Calculated properties

formula & symmetry & system & measured & theory & remark & V/N [Å³/atom] \\
\hline
O2 Sn2 Ti5 V1 & Amm2, No. 38 & pressure: 3 GPa & - & PET-OMat-S (machine-learned potential) & doubtful: it relaxed to a cell whose proportions differ from the given one's by over 8% & 14.8 \\
Al2 C2 Mo1 Nb3 & P3m1, No. 156 & - & - & HSE06 hybrid DFT & - & 14.0 \\
Ge1 Na1 Sb1 & P6$_3$mc, No. 186 & - & - & PET-OMAD-S (machine-learned potential) & - & 27.3 \\
C$_4$H$_5$N$_3$O$_5$ & P$\bar{1}$, No. 2 & biaxially strained by +0.75% in the (001) plane & unstrained C4H5N3O5 (P-1): volume = 9.84 Å³/atom (170 K, diffraction) & r²SCAN+D3(BJ) & - & 9.4 \\